With PBE+U, we obtain for CrVO<sub>2</sub>F<sub>4</sub> (P3<sub>1</sub>, no. 144) an atomic volume of 12.6 Å³ per atom.
With PBE, we obtain for Si<sub>2</sub>CGe (R3m, no. 160) an atomic volume of 15.5 Å³ per atom.
With PET-OMat-S (machine-learned potential), we obtain for chalcopyrite MgSiAs<sub>2</sub> an atomic volume of 24.1 Å³ per atom.
Calculations on TlTi5S8 (C2/m) (-2.4% biaxial strain in the (001) plane) with GFN1-xTB (tight binding) yield an atomic volume of 17.2 Å³ per atom.
With rigid-ion Morse (force field), we obtain for BaAl<sub>2</sub>SnO<sub>6</sub> (R32, no. 155) (under 7.5 GPa) an atomic volume of 10.6 Å³ per atom.
With SevenNet-0 (machine-learned potential), we obtain for YZnGaO<sub>4</sub> (R3m, no. 160) ((10-10) in-plane biaxial strain of +0.8%) an atomic volume of 12.9 Å³ per atom.
With PBE, we obtain for AuCuO (Cmme, no. 67) an atomic volume of 15.7 Å³ per atom.
When HfO2 (P21/c) is measured, the volume is 11.53 Å³/atom (diffraction). With WC, we obtain for rutile HfO2 (P42/mnm) an atomic volume of 12.5 Å³ per atom.